When free holes in rhombohedral magnesium telluride MgTe in R3m, no. 160 is calculated with HSE06 with spin–orbit coupling, the Seebeck coefficient at 600 K (doping 1e+18 per cm³) is 634 μV/K, the Seebeck coefficient at 600 K (doping 1e+19 per cm³) is 436 μV/K, the Seebeck coefficient at 600 K (doping 1e+20 per cm³) is 242 μV/K and the Seebeck coefficient at 600 K (doping 1e+21 per cm³) is 82 μV/K.

When tetragonal SrMnAsF in P4/nmm, no. 129 is calculated with r²SCAN, the rms displacement along one axis at 298 K (Sr) is 0.092 Å, the rms displacement along one axis at 298 K (Mn) is 0.091 Å, the rms displacement along one axis at 298 K (As) is 0.088 Å and the rms displacement along one axis at 298 K (F) is 0.101 Å.

We ran r²SCAN on orthorhombic lithium magnesium vanadium oxide LiMgVO4 in Cmcm, no. 63 and found that its static dielectric constant is 9. Experimentally, it has a static permittivity of 9.1 (microwave dielectric measurement).

When trigonal ZnTiTeO6 in P-31c, no. 163 (at 300 K) is calculated with r²SCAN, the lattice thermal conductivity is 3.4 W/(m K), the isotopically pure lattice thermal conductivity is 3.4 W/(m K), the lattice thermal conductivity in 100 nm grains is 2.8 W/(m K), the lattice thermal diffusivity is 1.2 mm²/s, the isochoric heat capacity is 2.74 MJ/(m³ K) and the heat capacity weighted anharmonic linewidth percent of frequency is 2.9.

When Heusler YCu2In in Fm-3m, no. 225 is calculated with r²SCAN, the phonon-limited resistivity at 300 K is 17 μΩ cm.

We ran r²SCAN on tetragonal intermetallic RhSn2 in I4/mcm, no. 140 (at 600 K) (remark: metallic, and in good metals electrons carry most of the heat; by r2SCAN, their part is 39 W/(m K) at 300 K; the lattice part leaves out scattering by electrons, so may be too high) and found that its lattice thermal conductivity within one 100 nm grain (a) is 1.0 W/(m K), its lattice thermal conductivity within one 100 nm grain (b) is 1.0 W/(m K) and its lattice thermal conductivity within one 100 nm grain (c) is 1.1 W/(m K).

We ran r²SCAN on monoclinic Ca2Bi2O2S3 in C2/m, no. 12 and found that its mean on site force constant (Ca) is 98 N/m, its mean on site force constant (Bi) is 156 N/m, its mean on site force constant (O) is 141 N/m and its mean on site force constant (S) is 75 N/m.

When rhombohedral calcium tin fluoride CaSnF6 in R-3, no. 148 (at 300 K) is calculated with r²SCAN, the frequency below which heat is carried in 100 nm grains (50%) is 51 cm-1 and the frequency below which heat is carried in 100 nm grains (90%) is 282 cm-1.